## ordered Mg0.75Zn0.25O (Cmmm, orthorhombic)
r²SCAN results
calculated electronic band gap: 4.16 eV

## MnFe2Al (I4/mmm, tetragonal), pressure: 3 GPa
PBEsol results
remark: doubtful: the gap is so narrow that the bands may be crossed or inverted
calculated electronic band gap: 0.04 eV

## In3P2As (Cm), -2% biaxial strain in the (001) plane
HSE06@PBE results
calculated electronic band gap: 0.96 eV

## Tl2HI (P4/mmm, tetragonal), pressure: 1 GPa
revPBE results
calculated electronic band gap: 0.00 eV

## LiFe2ZnAs2 (P4mm, tetragonal), +2% strain along the [001] axis, no transverse cell relaxation
PBE results
calculated electronic band gap: 0.00 eV

## zinc-blende CdSe (F-43m), +1.5% biaxial strain in the (111) plane, other dimensions held
GW (G₀W₀@PBE) results
calculated electronic band gap: 1.14 eV
measured: unstrained CdSe (zincblende, F-43m): band gap = 1.7 eV (300 K)

## InGa3Al2N6 (P3m1), +2.25% biaxial strain in the (0001) plane
PBE+D4 results
calculated electronic band gap: 1.12 eV

## Sc2Ni2SnTe (R3m, rhombohedral), pressure: 3 GPa
GW (G₀W₀@PBE) results
calculated electronic band gap: 0.52 eV

## Ti2SnMoS8 (C2/m, monoclinic)
LAK results
calculated electronic band gap: 0.00 eV

## ordered Hf0.5Zr0.5Sn0.5Si0.5O4 (Pmmm, orthorhombic)
HSE06@PBE results
calculated electronic band gap: 3.65 eV

## C (R-3m, rhombohedral), +1.6% (0001) biaxial strain, out-of-plane dimension fixed
rev-vdW-DF2 results
calculated electronic band gap: 0.00 eV
measured: unstrained C (phase not stated): band gap = 5.5 eV (indirect)

## Cu2CdSnTe2S2 (Fmm2), +2% biaxial strain in the (001) plane
r²SCAN results
remark: doubtful: so small a gap may close between the k-points
calculated electronic band gap: 0.06 eV

## TiNb2TaC4 (P2/m, monoclinic), ε_biax = +1.6% in the (010) plane
rSCAN results
calculated electronic band gap: 0.00 eV

## ordered Hf0.5Zr0.25Ti0.25Se2 (P-3m1, trigonal), ε_biax = -2.4% in the (0001) plane
optB88-vdW results
calculated electronic band gap: 0.00 eV

## HfSSe (C2/m, monoclinic)
PBE+D3(BJ) results
calculated electronic band gap: 0.57 eV

## tetragonal perovskite BaTiO3, -1% uniaxial strain parallel to [100]
r²SCAN results
calculated electronic band gap: 2.24 eV
measured: unstrained BaTiO3 (perovskite, P4mm): band gap = 3.22 eV

## Zr2VSnSe8 (P-3m1, trigonal)
PBE+D3(BJ) results
calculated electronic band gap: 0.00 eV

## HfZrAs3Se (P4mm, tetragonal), ε_biax = +2% in the (110) plane
PBE results
calculated electronic band gap: 0.00 eV

## ordered In0.75Ga0.25Se0.5S0.5 (P3m1, trigonal)
GW (G₀W₀@PBE) results
calculated electronic band gap: 1.07 eV

## Pb2TiSnO6 (Pmm2)
HSEsol results
calculated electronic band gap: 3.02 eV

## Pb6SiO8 (P63mc), on the lattice of Sn6SiO8
HSE06@PBE results
calculated electronic band gap: 2.87 eV

## ε-Ag3Sn (Pmmn), +1.6% biaxial strain in the (001) plane
revTPSS results
calculated electronic band gap: 0.00 eV
measured: unstrained Ag3Sn (Pmmn): band gap = 0 eV (a metal, no gap)

## orthorhombic BiNiO3
LDA results
calculated electronic band gap: 0.00 eV
measured: BiNiO3 (triclinic distorted perovskite, P-1): band gap = 1.1 eV (powder, soft X-ray emission and absorption)

## ordered GeS0.2Se0.4Te0.4 (P1, triclinic), Cm atomic arrangement with 0% mixed pairs
r²SCAN results
remark: doubtful: so small a gap may close between the k-points
calculated electronic band gap: 0.05 eV